We ran r2SCAN meta-GGA on tricobalt nitride (P6322, #182) and found that its altermagnetic (AM) stabilisation energy ΔE = min(E_non-AM) − min(EAM) is -33.8 meV per magnetic atom.
When a (01-12)-oriented berlinite-type gallium phosphate surface is calculated with r2SCAN meta-GGA, the E_surf is 0.74 J m-2.
We ran r2SCAN meta-GGA on V2GeN (P63/mmc, #194) and found that its heat of formation is -0.81 eV atom⁻¹.
We ran r2SCAN meta-GGA on MgBeTe2 (Pna21) and found that its heat of formation is -0.73 eV atom⁻¹.
We ran DFT (PBEsol) on GdFe2 (Fd-3m) and found that its bulk modulus B0 is 121 GPa. Experimentally, GdFe2 (Fd-3m) has a bulk modulus of 104 GPa (powder, energy-dispersive XRD in diamond anvil cell).
When Mg2SnSiN4 (I-42m, #121) is calculated with r²SCAN+rVV10, the G-modulus is 86 GPa and the E-modulus is 220 GPa.
We ran PBEsol+DMFT at 600 K, paramagnetic on Ni2O(PO4) (I41/amd, #141) and found that its instantaneous on-site magnetic moment m_inst (DMFT) is 1.691 μ_B, its long-lived local magnetic moment (DMFT) is 1.49 μ_B and its paramagnetic DMFT band gap is 0.0 eV.
We ran r2SCAN meta-GGA on Lu2BeSi (P21/m) (no spin) and found that its heat of formation is -0.50 eV atom⁻¹.
We ran r2SCAN meta-GGA on a (121)-oriented TaReSi surface (Ima2, #46) and found that its E_surf is 2.63 J m-2.
We ran HSE06 hybrid DFT on ferroelectric potassium dihydrogen arsenate and found that its computed band-gap energy is 6.08 eV.
When a (111)-oriented Pt2V8O15 surface (C2/c, #15) is calculated with r2SCAN meta-GGA (remark: perhaps lowered by a distortion), the E_surf is 1.00 J m-2.
We ran r2SCAN meta-GGA on TaMn (Pm-3m, #221) and found that its volumetric mass density is 13.87 g/cm³, its ΔE vs. competing phases is -50 meV atom⁻¹, its atomization energy per atom is 5.72 eV atom⁻¹ and its electronic density of states at the Fermi level N(EF) is 0.22 per eV per atom.